PbBiSbTe4 in P2_1/m by mTASK => calculated band gap 1.08 eV
BiAs7S12 in Pm, -0.8% isotropic strain within the (010) plane by rVV10 => energy relative to the unstrained cell 0.434 meV/atom, mean in-plane stress, positive in tension -0.381 GPa
YTi2Ru3 in P4/mmm by r²SCAN => density 8.399 g/cm³, mean distance to the nearest neighbour 2.699 Å, lattice constant a 3.144 Å, lattice constant c 9.757 Å, mean distance from the Ti site to its 8 nearest neighbours 2.673 Å
Ga2As2Se3Te3 in P2/m, uniaxial strain ε = +1% along [010] by r²SCAN+SOC => density of states within about 0.2 eV of the Fermi level 0.308 states/eV per atom
ScPt3Ge in P4mm by LDA => density of states within about 0.2 eV of the Fermi level 0.365 states/eV per atom
Pd3SeS3Te2 in P3m1 by rev-vdW-DF2 => density of states within about 0.2 eV of the Fermi level 0.480 states/eV per atom
FeCo4Ga5 in P4/mmm by SevenNet-l3i5 (machine-learned potential) (remark: without LO-TO splitting) => highest zone-center phonon 254 cm-1
SrSiOSe2 in P2_12_12_1 by r²SCAN => shear modulus (Hill average) 21.73 GPa, Young's modulus (Hill average) 51.28 GPa, Poisson's ratio (Hill average) 0.180, longitudinal speed of sound in a polycrystal 3.705 km/s, transverse speed of sound in a polycrystal 2.315 km/s
YPo in P6_3/mmc by PBEsol+SOC (remark: doubtful: it includes the strain energy of another functional's geometry) => formation energy -0.85 eV/atom
LaRuC2 in Cmcm by BEEF-vdW => formation energy -0.26 eV/atom
AgCdAlTe3 in Cm, -0.8% isotropic strain within the (001) plane by MS0 (remark: doubtful) => hole mass (harmonic mean over directions) 0.599 m_e
Zr8MnNi in C2/m, under uniaxial strain of +1.5% in the [010] direction, other dimensions fixed by r²SCAN => mean distance to the nearest neighbour 2.771 Å, shortest distance from Mn to its first shell of neighbours 2.685 Å, longest distance from Mn to its first shell of neighbours 2.856 Å
Al6NP4As in P3m1 by TM => electron effective mass 0.23 m_e
Be2BO3H in R-3c, +3% (0001) biaxial strain, out-of-plane dimension fixed by HSE06 => calculated smallest direct gap 7.571 eV, hole mass (harmonic mean over directions) 1.504 m_e, energy relative to the unstrained cell 22.39 meV/atom, mean in-plane stress, positive in tension 12.20 GPa
Sc2CoAl in P4/mmm by PBEsol => density of states within about 0.2 eV of the Fermi level 0.528 states/eV per atom, mean Fermi velocity 3.720 10⁵ m/s, spin polarisation near the Fermi level 15.26 %, shear modulus (Hill average) 48.58 GPa, Young's modulus (Hill average) 124.5 GPa, elastic constant C11 162.7 GPa
MgCd2HgS4 in I-42m, uniaxial strain ε = -0.8% along [100] by HSE06 => calculated band gap 2.23 eV
lanthanum aluminate in Pm-3m, cell parameters taken from LaFeO3 by LDA => calculated smallest direct gap 3.460 eV [measured: unstrained LaAlO3 (R-3c): band gap 5.6 eV (single crystal, optical measurement)]
Sn4Si3 in R3m, +2% isotropic strain within the (0001) plane by PET-OMat-S (machine-learned potential) => volume 30.0 Å³/atom
Mg3La4Ge in P4/mmm by HSE12s => density of states within about 0.2 eV of the Fermi level 0.762 states/eV per atom
La3Co2Zn2 in C2/m by PBEsol => lattice constant a 11.19 Å, lattice constant b 3.764 Å, lattice constant c 7.820 Å, density 7.156 g/cm³, mean distance to the nearest neighbour 2.613 Å, β of the conventional cell 110.4 °
TiReSe4 in P2/m, on the lattice of TiMnSe4 by rev-vdW-DF2 => density of states within about 0.2 eV of the Fermi level 0.598 states/eV per atom
InSiGe2C3N in Pm by HSE06 => formation energy 0.19 eV/atom
Na2LiWO3Cl3 in R3 by r²SCAN => density 3.839 g/cm³, mean distance to the nearest neighbour 2.128 Å, lattice constant a 5.945 Å, lattice constant c 16.58 Å, mean distance from the Cl site to its 7 nearest neighbours 2.839 Å
LaTeO in Cmce by MACE-MPA-0 (machine-learned potential) => lowest optical phonon at the zone centre (negative if imaginary) 52.08 cm⁻¹
BaAl2SnO6 in P2_1/c, at a pressure of 2.5 GPa by PET-OMAD-S (machine-learned potential) => volume 13.0 Å³/atom
2H-tungsten ditelluride by DD-RSH-CAM => median energy of the optical transitions 3.981 eV
AlGa3S4Cl4 in Cm by rVV10 => lowest optical phonon at the zone centre (negative if imaginary) 60.32 cm⁻¹
Cu2Ge in P4/nmm by r²SCAN => volume 13.6 Å³/atom
hexagonal yttrium oxide in P-3m1, uniaxial strain ε = -3% along [11-20] by PBEsol => hole mass (harmonic mean over directions) 0.879 m_e, energy relative to the unstrained cell 3.280 meV/atom, uniaxial stress, positive in tension -2.594 GPa
potassium bicarbonate in P-1 by r²SCAN => electron effective mass 0.79 m_e
mercurous azide in P2_1/c, at a pressure of 2 GPa by rev-vdW-DF2 => hole mass (harmonic mean over directions) 0.623 m_e
bct tin in I4/mmm by r²SCAN => density 7.236 g/cm³, mean distance to the nearest neighbour 3.317 Å, lattice constant a 3.536 Å, mean distance from the Sn site to its 12 nearest neighbours 3.390 Å [measured: a = 3.182, c = 5.831 Å (diffraction); Sn (white tin (β, body-centred tetragonal), I41/amd): density 7.3 g/cm³]